TiSnPb2O6 in R3m, (0001) plane strained biaxially by -2% by PET-OMAD-S (machine-learned potential) => volume 12.6 Å³/atom
yttrium tantalate (YTaO4) in P-4m2 by RPBE => energy of formation -2.85 eV/atom; vs experimental value: YTaO4 (M' monoclinic, P2/c): formation enthalpy = -2067 kJ/mol, or -3.571 eV/atom (powder, 298 K, oxide melt solution calorimetry with literature oxide enthalpies)